Li$_2$O$_7$Ti$_2$V (space group P2$_1$/m) was studied in PBE+U, where its formation energy equals -3.0 eV atom⁻¹.
Within PET-OMat-S (machine-learned potential), CrN$_3$TaTi (space group P-3m1) is found to have an elastic stiffness constant C$_{44}$ of 147.3 GPa, a polycrystalline Poisson's ratio ν (Hill average) of 0.297, an isotropic aggregate V$_P$ of 6.606 km s⁻¹, an isotropic aggregate V$_S$ of 3.549 km s⁻¹ and a θ$_D$ from elastic constants of 553.0 K.
Measurements on TeZn (F-43m) find a bulk modulus of 51 GPa. rock-salt TeZn was studied in PBE, where its bulk modulus B equals 54 GPa.
Within PBE, hexagonal AlO$_3$Y (+4.5% biaxial strain in the (11-20) plane) is found to have a calculated electronic band gap of 3.2 eV.